Simulation summary

When KSbS2 (C2/c) is calculated with r2SCAN, the calculated minimum direct energy gap is 1.934 eV. In the lab, it shows a band gap of 1.67 eV (polycrystal, 300 K, database entry flagged as not calculated). When a two-dimensional crystal of InGaSe2 (P-3m1) (3 monolayers) is calculated with HSE06@PBE, the calculated minimum direct energy gap is 1.510 eV. We ran r²SCAN+D4 on a (11-20)-oriented HgMgSeTe surface (R3m) (film thickness 6.7 Å) and found that its calculated minimum direct energy gap is 1.705 eV. We ran HSE06 on a two-dimensional crystal of BN (P-6m2) (5 monolayers) and found that its calculated minimum direct energy gap is 5.867 eV. Measurements on BN (hexagonal (layered), P63/mmc) find a smallest direct gap of 6.42 eV (film, 300 K, photocurrent excitation spectroscopy). We ran PBE+D3 on a thin (110)-oriented layer of ZnSnSb2 (thickness t ≈ 9 Å) (remark: doubtful: the gap is so narrow that the bands may be crossed or inverted) and found that its calculated minimum direct energy gap is 0.620 eV. When a (1 0 0)-oriented t-HfO2 surface (film thickness 14.2 Å) is calculated with PBE, the calculated minimum direct energy gap is 3.830 eV. When bulk HfO2 (phase not stated) is measured, the smallest direct gap is 5.9 eV. When a (1 0 0)-oriented KAgSb2S4 surface (C2) (film thickness 13.6 Å) is calculated with PBE+D4, the calculated minimum direct energy gap is 1.477 eV. We ran PBE on the (001) surface of reidite (ZrSiO4) (I41/a) (10.5 Å film) and found that its calculated minimum direct energy gap is 4.153 eV. We ran HSE06@PBE on the (101) surface of rutile GeO2 (P42/mnm) (4.8 Å film) and found that its calculated minimum direct energy gap is 5.272 eV. Measurements on bulk GeO2 (rutile, P42/mnm) find a band gap of 4.68 eV. We ran PBE0@PBE on a (1 0 0)-oriented YNbO4 surface (P21) (film thickness 15.6 Å) and found that its calculated minimum direct energy gap is 5.556 eV. Experimentally, bulk YNbO4 (C2/c) has an optical gap of 4.3 eV (luminescence excitation spectrum). When MoO2Br2 (Cc) is calculated with rev-vdW-DF2, the calculated minimum direct energy gap is 1.086 eV. We ran PBE0@PBE on CsMgCl3 (P63/mmc) and found that its calculated minimum direct energy gap is 7.529 eV. In experiments on it, the band gap is 8.5 eV. When Sc2AlN3 (C2/m) is calculated with LAK, the calculated minimum direct energy gap is 1.192 eV. We ran LDA on 1T-SnSe2 (P-3m1) and found that its calculated minimum direct energy gap is 0.622 eV. As measured, it has a smallest direct gap of 1.97 eV (CdI2 type, single crystal, 77 K, allowed direct transitions, optical absorption edge). We ran r2SCAN on a (0 1 0)-oriented monoclinic ZnWO4 surface (film thickness 11.4 Å) and found that its calculated minimum direct energy gap is 3.555 eV. When a two-dimensional crystal of SnPbO2 (P4/nmm) (4 monolayers) is calculated with r2SCAN, the calculated minimum direct energy gap is 1.962 eV.